Formula & Symmetry & System & Method & Valence band maximum below the vacuum level [eV] & expt. \\
\hline
chalcopyrite CuTlSe2 & - & (110) surface, 4.1 Å film & revPBE & 4.71 & - \\
wurtzite cadmium sulfide & P63mc, No. 186 & (10-10) surface, 18.2 Å film & PBE & 5.96 & CdS (P63mc): ionisation energy 7.26 eV (photoemission) \\
LiNbO3-type zinc metastannate & R3c, No. 161 & (11-20) surface, 5.4 Å film & LDA & 6.86 & - \\
β-Ge3N4 & P63/m & (0001) surface, 7.7 Å film & LDA & 6.21 & - \\
AlN & F-43m & (110) surface, 9.3 Å film & HSE06 & 6.55 & AlN (P63mc): ionisation energy 9.5 eV (air-exposed epitaxial film, unchanged after sputter and anneal, synchrotron ARUPS) \\
ordered Al0.75In0.25N & Cm, No. 8 & (010) surface, 6.4 Å film & HSE06 & 6.27 & - \\
scandium gallium oxide ScGaO3 & C2/m, No. 12 & (100) surface, 6.3 Å film & PBEsol & 6.69 & - \\
magnesium metavanadate & C2/m, No. 12 & (010) surface, 5.2 Å film & PBE+U & 7.40 & - \\